We ran PBE0 on EuMnO3 [Pnma] and found that its bulk modulus K is 156 GPa. In the lab, it shows a bulk modulus of 170 GPa (orthorhombic perovskite, 300 K, synchrotron powder XRD in diamond anvil cell).
When NaVSi2O6 [C2/c] is calculated with HSE06, the bulk modulus K is 121 GPa. As measured, NaVSi2O6 (C2/c) has a bulk modulus of 114.7 GPa (single crystal, single-crystal XRD in diamond-anvil cell to 11 GPa).
When 2H-SnS2 [P-3m1] is calculated with vdW-DF-cx, Reuss's bound, as under hydrostatic pressure, the bulk modulus K is 24 GPa. When SnS2 (P-3m1) is measured, the bulk modulus is 29 GPa (berndtite, single crystal, linear P-V fit to 5 GPa, static compression).
When FeV2O4 [Fd-3m] is calculated with AM05, the bulk modulus K is 180 GPa.